{"formula": "Zr4AsP3Te2Se2", "sg": "P1", "xc": "r²SCAN", "energy of formation [eV per atom]": -1.1}
{"formula": "ScNaTe2", "sg": "P-421m", "case": "on the lattice of ScAgTe2", "xc": "AM05", "remark": "without LO-TO splitting", "top optical phonon [cm⁻¹]": 279}
{"formula": "BeZn3O4", "sg": "P-4m2", "xc": "MACE-MPA-0+D3(BJ) (machine-learned potential)", "lowest optical phonon at the zone centre (negative if imaginary) [cm⁻¹]": 87.28}
{"formula": "grossite CaAl4O7", "xc": "PBE0", "calculated band gap [eV]": 6.6}
{"formula": "AgGa5Te8", "sg": "P-42m", "xc": "r²SCAN", "remark": "doubtful", "lattice thermal conductivity along the c axis at 300 K [W/(m K)]": 1.473, "mean lattice thermal conductivity at 300 K with a single isotope of each element [W/(m K)]": 2.871, "measured": "AgGa5Te8 (I41/a): thermal conductivity 0.54 W/(m K) (polycrystal, 295 K, laser flash)"}
{"formula": "LiNbO3", "sg": "P4mm", "xc": "r²SCAN", "median energy of the optical transitions [eV]": 6.922}
{"formula": "ZrPtGe", "sg": "P-6m2", "xc": "LDA+SOC", "calculated band gap [eV]": 0.0}
{"formula": "NaCuC2", "sg": "P4/mmm", "case": "+0.5% uniaxial deformation along [100]", "xc": "r2SCAN+D4", "energy relative to the unstrained cell [meV/atom]": 0.055, "uniaxial stress, positive in tension [GPa]": 0.210}
{"formula": "Sr3Ag2Mg2P4", "sg": "P-3m1", "xc": "GGA-PBEsol", "remark": "without LO-TO splitting", "top optical phonon [cm⁻¹]": 331}
{"formula": "Li4BaAs2", "sg": "R-3m", "xc": "GGA-PBEsol", "volume [Å³ per atom]": 20}
{"formula": "Mg2CdZnTe4", "sg": "P-4m2", "case": "at 1.5 GPa", "xc": "r²SCAN", "lowest optical phonon at the zone centre (negative if imaginary) [cm⁻¹]": 32.55, "mean electronic relative permittivity": 6.157, "long-wavelength refractive index (mean over directions)": 2.481}
{"formula": "CuTi2As3", "sg": "P-4m2", "xc": "r²SCAN", "remark": "without LO-TO splitting", "top optical phonon [cm⁻¹]": 288}
{"formula": "AuAlSiSe4", "sg": "I-4", "xc": "r2SCAN+D3(BJ)+SOC", "volume [Å³ per atom]": 24}
{"formula": "ScPt2", "sg": "I4/mmm", "xc": "BLYP", "volume [Å³ per atom]": 18}
{"formula": "AgCr4NiS8", "sg": "F-43m", "case": "cell parameters taken from AgCr4NiSe8", "xc": "GGA-PBEsol", "remark": "doubtful", "mean distance to the nearest neighbour [Å]": 2.408, "mean distance from the S site to its 4 nearest neighbours [Å]": 2.452}
{"formula": "MgCdHgTe3", "sg": "Imm2", "xc": "GGA-PBEsol", "volume [Å³ per atom]": 34}
{"formula": "Mg2ZrO4", "sg": "Imma", "xc": "r²SCAN", "mean electron mass [electron masses]": 1.21}
{"formula": "ZnHg3S4", "sg": "Amm2", "case": "cell parameters taken from ZnHg3Se4", "xc": "GGA-PBEsol", "remark": "without LO-TO splitting", "top optical phonon [cm⁻¹]": 251}
{"formula": "ZnPtPd2", "sg": "P4/mmm", "xc": "PET-OMAD-S (machine-learned potential)", "remark": "without LO-TO splitting", "top optical phonon [cm⁻¹]": 225}
{"formula": "AgSn2", "sg": "P63/mmc", "xc": "optB88-vdW", "volume [Å³ per atom]": 25}
{"formula": "TaNiAl", "sg": "Imma", "xc": "r2SCAN+rVV10", "volume [Å³ per atom]": 14}
{"formula": "Ti2TaMo3", "sg": "Cmmm", "xc": "GGA-PBEsol", "elastic Debye temperature [K]": 260.0}
{"formula": "wurtzite BP", "case": "-0.8% uniaxial deformation along [11-20]", "xc": "GGA-PBEsol", "remark": "without LO-TO splitting", "top optical phonon [cm⁻¹]": 817, "measured": "unstrained BP (zinc blende, F-43m): highest zone-centre phonon 794 cm⁻¹ (300 K, Raman scattering)"}
{"formula": "Cs2AuBr", "sg": "R-3m", "xc": "WC", "remark": "doubtful", "hole mass (harmonic mean over directions) [m_e]": 3.131}